Calculated properties

Compound, Symmetry, Case, Method, Remark, Computed bandgap energy [eV], measured
rhombohedral Ba2O6SbTl, R-3, -, r2SCAN, -, 0.8, -
tetragonal Mn-Fe-Pt compound MnFe2Pt9, P4/mmm, -, HSE03, not the ground state, 0.0, -
Pu4BiPb3, Pm-3m, -, rVV10, not the ground state, 0.0, -
tetragonal Mn-Ni-Sn compound Mn2NiSn, P4/mmm, -, PBEsol+DMFT, -, 0.0, -
MgCu2GeSe4, I-42m, -, PBEsol0, -, 1.8, -
triclinic CsSe3 (cesium selenide), P-1, +1.6% uniaxial strain along [001], TASK, -, 1.6, -
Pd10AlGaAs2, I4/mmm, -, PBEsol, -, 0.0, -
HfTiS3Se, Cm, +3.6% shear strain between [001] and [010], r²SCANh, -, 0.9, -
monoclinic CuV3O8 (copper vanadium oxide), C2/m, "+1% biaxial strain in the (010) plane, other dimensions held", PBEsol+DMFT, -, 0.0, -
rhombohedral GeNi3PdSi3, R3, -, HSE06, -, 0.0, -
high-pressure clinoenstatite (MgSiO3), C2/c, +1.8% shear strain between [001] and [010], HSE06, -, 6.7, "unstrained MgSiO3 (enstatite, Pbca): band gap 8.8 eV (300 K, normal-incidence specular reflectance)"
cubic CuInCr4Se8 (copper indium chromium selenide), F-43m, spins tetrahedral, PBEsol, -, 0.3, -
trigonal O2Pu2S, P-3m1, -, HSE12s, -, 1.4, -
Na2InGaSe4, Amm2, -, sX-LDA, -, 1.4, -
monoclinic Hf2Ag2ZnF14 (hafnium silver zinc fluoride), C2/m, at 7.5 GPa, PBEsol, -, 0.4, -
rhombohedral Pb3SnZnTe5 (lead tin zinc telluride), R3m, -, HSE06, doubtful: so small a gap may close between the k-points, 0.1, -
C8H10N2O6, P1, at 1.5 GPa, evGW0@r²SCAN, -, 6.2, -
rhombohedral B2GaO6Sr, R-3, -, AM05, -, 0.0, -
BeCu2GeO4, I-4, -, HSE06, doubtful, 1.4, -
tetragonal Fe-Ni-Pt compound FeNi3Pt4, I4/mmm, -, PBEsol, -, 0.0, -
monoclinic LiH4PCO3, P21/c, "+2.4% uniaxial strain along [010], other dimensions held", HSE06+D3(BJ), -, 7.6, -
rhombohedral In7Te10 (indium telluride), R32, -, HSE06, -, 1.8, -
trigonal AlB2InN4, P3m1, -, HSE03, -, 1.8, -
orthorhombic Hg4Se4TeZn, Imm2, "+2% biaxial strain in the (001) plane, other dimensions held", GAM, -, 0.0, -
tetragonal BaGeLi2S4, I-4, -, r2SCAN, -, 2.7, BaGeLi2S4 (I-42m): band gap 3.66 eV (powder)
orthorhombic Ga2O3 (gallium oxide), Pnma, on the lattice of Sc2O3, DD-RSH-CAM, -, 3.6, unstrained Ga2O3 (C2/m): band gap 4.98 eV
monoclinic Ge2LuO7Sc, C2, -, HSEsol, -, 5.8, -
triclinic C2H7N3O2, P-1, at 2 GPa, HISS, -, 5.5, -
TiAuAl, P63/mmc, -1.5% biaxial strain in the (10-10) plane, LDA, -, 0.0, -
Pd10SeS7, P1, "+2% uniaxial strain along [010], other dimensions held", PBEsol, -, 0.0, -
cubic W-Co compound WCo7, Fm-3m, -, HSE12s, -, 0.0, -
rhombohedral PbZnTe2 (lead zinc telluride), R3m, +2% biaxial strain in the (0001) plane, GW (G0W0 from r²SCAN), -, 1.2, -